Q: What does PET-OMAD-S (machine-learned potential) give for Al2Sc3InN6 in No. 156?
A: The formation energy is -1.28 eV per atom.

Measurements on unstrained MnPS3 (C2/m) find an ordered moment of 4.43 μB (for Mn, by neutron diffraction).
Q: What does LDA give for MnPS3 (manganese phosphorus trisulfide) in No. 12 (-1.5% uniaxial strain along [100])?
A: The largest local spin magnetic moment μ_spin is 3.981 Bohr magnetons.

Q: What does PET-OMat-S (machine-learned potential) give for Cu6S3SeTe2 in No. 156?
A: The formation energy is -0.12 eV per atom.

Q: What does MACE-MPA-0 (machine-learned potential) give for Sn4AuPdSb4 in No. 21 (+2.4% uniaxial strain along [010])?
A: The E(ε) − E(0) is 2.151 meV per atom and the uniaxial tensile stress (negative in compression) is 1.094 GPa.

Q: What does PET-OMat-S (machine-learned potential) give for HfSiC2 in No. 160?
A: The C44 is 21.41 GPa and the Poisson's ratio (Voigt–Reuss–Hill average) is 0.347.

Task: estimate the PBEsol result for ordered Hf0.25Zr0.75O2 in No. 139 (remark: doubtful: it includes the strain energy of another functional's geometry).
Answer: formation energy -3.54 eV per atom

Q: What does PBEsol give for ordered In0.25Ga0.25Al0.5N in No. 156?
A: The volume per atom is 11.9 Å^3/atom.

As measured, CaTiO3 (Pnma) has a volume of 11.18 Å³/atom (diffraction).
Task: estimate the PBEsol result for CaTiO3 (calcium titanate) in No. 160.
Answer: volume per atom 11.5 Å^3/atom

Q: What does PBE give for a 2D sheet of ordered Hf0.5Ti0.5SeTe (on the lattice of HfZrSe2Te2)?
A: The work function φ is 5.09 eV.

Q: What does r2SCAN+rVV10 give for ZnCuO2 in No. 115?
A: The volume per atom is 11.4 Å^3/atom.

Task: estimate the PBE+D3(BJ) result for TiMoS4 in P2/m (+3% biaxial strain in the (001) plane).
Answer: distance from Ti to its farthest first-shell neighbor 2.430 Å and out-of-plane strain normal to (001) -1.273 %

When Al2Ti (I41/amd) is measured, the density is 3.512 g/cm³ (X-ray density).
Q: What does PBE give for Al2Ti in No. 225?
A: The density is 2.829 g/cm^3, the average distance from each atom to its closest neighbor is 2.688 Å, the unit-cell parameter a is 6.207 Å and the average distance from the Ti site to its 8 nearest neighbors is 2.688 Å.

Task: estimate the PBEsol result for NiNb2O6 (nickel niobate) in No. 136.
Answer: density 5.665 g/cm^3, average distance from each atom to its closest neighbor 1.981 Å, unit-cell parameter a 4.719 Å, cell parameter along the c axis 8.964 Å and average distance from the Ni site to its 6 nearest neighbors 2.044 Å

Q: What does PBE give for AuTe2Cl in No. 63?
A: The calculated band gap is 0.00 eV.

Q: What does r2SCAN give for Al12Hf3Sc in No. 99?
A: The DOS within ~0.4 eV of EF is 0.267 states/eV per atom.

Task: estimate the r2SCAN result for Sn2Cu5Ag in No. 25 (+1.6% biaxial strain in the (001) plane, other dimensions held) (remark: doubtful: the k-mesh, or the interpolation on it, may be too coarse).
Answer: minimum first-shell coordination distance d_min of Cu 2.614 Å and distance from Cu to its farthest first-shell neighbor 3.269 Å